First-principles data

According to SevenNet-l3i5 (machine-learned potential), the (11-20) surface of Zr₂InC MAX phase (5.0 Å thick layer) has a surface energy per unit area of 1.6 J/m^2.
At the DFT (PBEsol) level, a 2D sheet of AlGa₂N₃ [Fmm2] (3-layer-thick film) shows an E_vac − E_CBM of 3.5 eV.
According to PET-OMat-S (machine-learned potential), trigonal lithium niobate has an atomic volume of 11 Å3/atom. Measurements on it find a volume of 10.62 Å³/atom (293 K, diffraction).
According to PET-OMAD-S (machine-learned potential), RuRh₃ [Pm-3m] has a B0 of 288 GPa.
According to PBE+D3(BJ), a sheet of Sb4SeTe5 [Cm] (1 layer) (remark: doubtful) has a hole effective mass (harmonic mean over directions) of 0.232 m0.
At the DFT (r2SCAN) level, the (010) surface of Al₃P₂As [Imm2] (17.8 Å thick layer) shows a calculated electronic band gap of 1.3 eV.
At the DFT (LDA) level, IrPtO₄ [Cmmm] shows a density of states N(E) averaged over approximately EF ± 0.4 eV of 0.553 states/eV per atom.
According to DFT (r2SCAN), a Br-on-S substitution (site 3 of 6) in HgZnS₂ [Cm] (1 of 18 replaced) has a length of lattice vector a of 14.97 Å, a b-axis length of 3.993 Å, a unit-cell edge length c of 9.735 Å, a doped-site bond distance d_avg, averaged over the 4 nearest neighbours of 2.879 Å and a volumetric strain based on volume per atom of 3.181 %.
At the DFT (PBE) level, Pt₃PdGeSi₃ [Pm] shows a ΔHf of -0.6 eV per atom.
At the DFT (PBE) level, a (110)-cut slab of CoFe (approximately 12 Å thick, with Ti on the outermost Fe sites) shows a net spin moment of 1.5 μB per atom.
At the PET-OMat-S (machine-learned potential) level, Cd₂HgS₃ [Cmc2₁] shows an atomic volume of 26 Å3/atom.
At the DFT (PBE) level, the (100) surface of D023-ZrGa₃ (4.0 Å thick layer) shows a surface energy per unit area of 1.3 J/m^2.
According to DFT (PBE), N substituting for C (next to 3 Nb and 1 Si) in NbSiC2 [R3m] (1 in 14) has a substitution energy of -1.7 eV.
According to Stillinger-Weber (force field), Zn₂CdHgS₄ [P-42m] has a B0 of 76 GPa.
According to DFT (PBE), Zr substituting for Ti (site 1 of 3) in Ti5CN4 [R-3m] (20% Zr) has a density of states N(E) averaged over approximately EF ± 0.4 eV of 0.360 states/eV per atom.
According to PBE+D3(BJ), a 2D sheet of indium monosulfide [C2/m] (3-layer-thick film) has a calculated minimum direct band gap of 1.806 eV. Experimentally, bulk InS (β, orthorhombic) has a smallest direct gap of 2.58 eV.
According to DFT (r2SCAN), a 2D sheet of Zr₃TiS₈ has an average nearest-neighbor distance of 2.499 Å, a thickness excluding van der Waals radii of 2.914 Å, a length of lattice vector a of 6.282 Å, a b-axis length of 7.263 Å and an average distance from Zr to its 6 nearest neighbors of 2.562 Å.
At the AM05 level, a Mn-on-Ti substitution (next to 3 S and 3 Se) in Ti₃SeS₂ [P-6m2] (1 of 12 replaced) shows a density of states N(E) averaged over approximately EF ± 0.4 eV of 0.442 states/eV per atom, a spin polarization near the Fermi level of 13.53 %, a total spin moment per cell of 2.885 Bohr magnetons and a largest single-site spin moment (m_max) of 3.240 Bohr magnetons.
According to DFT (r2SCAN), the (110) surface of cubic aluminum nitride [F-43m] (18.6 Å thick layer) has an E_vac − E_VBM of 5.9 eV. When AlN (P63mc) is measured, the ionisation energy is 9.5 eV (air-exposed epitaxial film, unchanged after sputter and anneal, synchrotron ARUPS).
At the DFT (LDA) level, Cd₃ZnSe₄ [P3m1] (remark: doubtful: it includes the strain energy of another functional's geometry) shows a ΔHf of -0.5 eV per atom.
According to r2SCAN+D3(BJ), I substituting for Te (next to 3 Pt) in HfPt3Se4Te4 [P3] (1 in 12) (remark: doubtful) has a unit-cell edge length c of 5.832 Å, a doped-site bond distance d_avg, averaged over the 3 nearest neighbours of 2.706 Å and a volumetric strain based on volume per atom of 0.128 %.
According to DFT (r2SCAN), MgZrTiO₅ [Amm2] has an atomic volume of 12 Å3/atom.
At the hybrid DFT (HSE06) level, the (100) surface of Pb₂SnSeTe₂ [Imm2] (4.4 Å thick layer) shows a calculated minimum direct band gap of 1.491 eV.
According to hybrid DFT (HSE06), Ba₂CaMoO₆ [I4/m] has a calculated largest eigenvalue gap in the neighborhood of the Fermi level of 3.538 eV and a calculated energy separation between the highest filled and lowest empty states of 3.538 eV.
According to PBEsol+SOC, the (001) surface of TaNb2C3 [I4/mmm] (13.4 Å film) has a calculated electronic band gap of 0.0 eV.
At the DFT (PBE) level, a Bi-on-S substitution in Mo₂SSeTe₂ [P3m1] (1 of 4 replaced) (remark: doubtful: it includes the strain energy of another functional's geometry) shows a substitution energy of 1.9 eV.
At the HSE06@PBE level, Si5GeN8 [Pm] shows a calculated largest eigenvalue gap in the neighborhood of the Fermi level of 5.637 eV and a calculated energy separation between the highest filled and lowest empty states of 5.637 eV.
According to DFT (PBEsol), MnVO₄ [Cmmm] has a length of lattice vector a of 6.284 Å, a b-axis length of 6.350 Å, a unit-cell edge length c of 2.803 Å, a theoretical density of 5.043 g/cc, an average nearest-neighbor distance of 1.881 Å and a shortest interatomic contact of 1.875 Å.
At the PET-OMat-S (machine-learned potential) level, Mo substituting for Ti in TiNbAlC [P-3m1] (1 in 8) shows a substitution energy of 0.7 eV.
At the PET-MAD-S 1.6 (machine-learned potential) level, a Sn-on-Nb substitution in Hf₅NbC₆ [P-3m1] (1 of 4 replaced) shows a substitution energy of 4.4 eV.
According to DFT (LDA), rhombohedral bismuth telluride [R-3m] has a calculated electronic band gap of 0.4 eV. In experiments on Bi2Te3 (R-3m), the band gap is 0.13 eV (rhombohedral tetradymite, earlier experiments).
According to DFT (PBE), a neutral Cl vacancy in CsRbClI [P4mm] (32-atom supercell) (remark: doubtful: the moment doesn't fit the electron count, so bands are partly filled on this k-mesh) has a total spin moment per cell of 0.748 Bohr magnetons and a largest single-site spin moment (m_max) of 0.008 Bohr magnetons.